Simulation summary

rutile molybdenum dioxide, +0.75% biaxial strain in the (110) plane / DFT-r2SCAN / theoretical band gap: 0.00 eV
ilmenite-type ZnGeO3 [R-3] / DFT-HSE06 / theoretical smallest direct gap: 4.604 eV / m_h* (harmonic average over directions): 1.991 m_0
In2TiN3 [Cmmm] / MACE-MPA-0 (machine-learned potential) (remark: without LO-TO splitting) / maximum zone-center phonon frequency (no LO-TO splitting): 473 cm⁻¹
PdTl6 [P4/mmm], on the lattice of PdIn6 / DFT-PBEsol / density of states within about 0.2 eV of the Fermi energy: 0.512 states/eV per atom
VNbO5 [P4/nmm] / rev-vdW-DF2 / cell volume per atom: 13.4 Å³/atom
Au7Li [I4/mmm], on the lattice of Au7Cu / DFT (LDA) (remark: doubtful) / density of states within about 0.2 eV of the Fermi energy: 0.267 states/eV per atom
BaCuAs [I41md] / PET-OMat-S (machine-learned potential) / E_f: -0.71 eV atom⁻¹
Pt5Zn3 [R-3m] / MACE-MPA-0 (machine-learned potential) / c44: 56.89 GPa / Poisson's ratio (Voigt–Reuss–Hill average): 0.362 / isotropic aggregate V_P: 4.142 km/s / v_t (polycrystal): 1.927 km/s / Debye temperature Θ_D from the average sound velocity: 262.1 K
U2Ni2In [P4/mbm], +1.6% biaxial strain in the (001) plane / DFT (LDA) / density of states within about 0.2 eV of the Fermi energy: 2.340 states/eV per atom / spin polarization near E_F: 69.13 % / highest spin magnetic moment among all atomic sites: 0.910 Bohr magnetons
C4H7I2NS2 [Cc], at 5 GPa / r2SCAN+D3(BJ) (remark: without LO-TO splitting) / maximum zone-center phonon frequency (no LO-TO splitting): 3241 cm⁻¹
Fe2As2TeSe [P-1] / r2SCAN+rVV10 (remark: doubtful) / m_e*: 1.19 m_0
CoNi3Sn2 [P-3m1], -2.4% biaxial strain in the (0001) plane / DFT-HSE06 / cell volume per atom: 12.9 Å³/atom
Sn3GaN [Cmcm] / HSE12s / theoretical band gap: 0.00 eV
MnZn4Cd2 [I4/mmm] / DFT-PBEsol (remark: not the ground state) / c13: 77.39 GPa / c33: 151.8 GPa / c44: 67.19 GPa / highest spin magnetic moment among all atomic sites: 0.333 Bohr magnetons / Poisson's ratio (Voigt–Reuss–Hill average): 0.277 / isotropic aggregate V_P: 4.621 km/s
TaNb2Ni2Al7 [Cm], at 16 GPa / DFT-r2SCAN / theoretical band gap: 0.00 eV
thortveitite (Sc2Si2O7) [C2/m] / DFT-PBEsol / a-axis lattice constant: 6.487 Å / b: 8.505 Å / c-axis lattice parameter: 4.713 Å / density: 3.378 g/cm^3 / average distance from each atom to its closest neighbor: 1.721 Å / interaxial angle β in the conventional cell: 102.6 degrees [experiment: a = 6.505, b = 8.501, c = 4.68 Å (295 K, powder X-ray diffraction, on the paper's own axes), density = 3.3 g/cm³ (thortveitite)]
Co4Pt3 [I4/mmm] / DFT-PBEsol / total magnetic moment per atom: 1.13 μB per atom
Ge7Se6Te [C2/m] / GAM / cell volume per atom: 27.6 Å³/atom
Sr2Zn3Al5 [P-4m2], +1.5% biaxial strain in the (110) plane / r2SCAN-L (remark: doubtful) / density of states within about 0.2 eV of the Fermi energy: 0.359 states/eV per atom
Co5Ge2Si3 [P2/m] / WC / density of states within about 0.2 eV of the Fermi energy: 0.626 states/eV per atom / spin polarization near E_F: -10.03 % / highest spin magnetic moment among all atomic sites: 0.432 Bohr magnetons
MgRuNi2C [P4/mmm] / DFT-PBEsol (remark: without LO-TO splitting) / maximum zone-center phonon frequency (no LO-TO splitting): 570 cm⁻¹
FeCoPtNi [Pmmm] / EAM (force field) / G_VRH: 51.75 GPa / Young's modulus (Voigt–Reuss–Hill average): 142.0 GPa / Poisson's ratio (Voigt–Reuss–Hill average): 0.372 / isotropic aggregate V_P: 4.416 km/s / v_t (polycrystal): 1.992 km/s / Debye temperature Θ_D from the average sound velocity: 294.3 K
ZnBiAlSeTe3 [P1] / DFT-HSE06 / theoretical band gap: 1.00 eV
UCo2Ge2 [I4/mmm], +0.8% biaxial strain in the (001) plane / DFT-PBEsol / theoretical band gap: 0.00 eV [experiment: unstrained UCo2Ge2 (LT, ThCr2Si2 type, I4/mmm): band gap = 0 eV (a metal, no gap)]
Hf2ZrNi4Si4 [Immm] / DFT-r2SCAN / E_f: -0.90 eV atom⁻¹
CuSn3O4 [I4mm] / HSE06+D3(BJ) (remark: not the ground state) / total magnetic moment per atom: 0.12 μB per atom
Cs3NiO2 [P42/mnm] / SevenNet-0 (machine-learned potential) / bulk elastic modulus: 18 GPa
carbon dioxide [R-3c] / r2SCAN+D3(BJ) (remark: doubtful) / m_h* (harmonic average over directions): 4.396 m_0
AgCd2GaSe4 [Cm], -1% biaxial strain in the (010) plane / BLYP / theoretical band gap: 0.00 eV [experiment: unstrained AgCd2GaSe4 (phase not stated): band gap = 1.7 eV (293 K, approximate value)]
C5H6IN3O2 [P212121], at 1 GPa / DFT (LDA) / theoretical band gap: 1.31 eV [experiment: C5H6IN3O2 (P212121) at ambient pressure: optical gap = 2.53 eV (UV-Vis transmission cutoff)]
Ir7NiGe4 [C2/m] / optB88-vdW / theoretical band gap: 0.00 eV
Ta3Mo4 [I4mm] / DFT (LDA) / theoretical band gap: 0.00 eV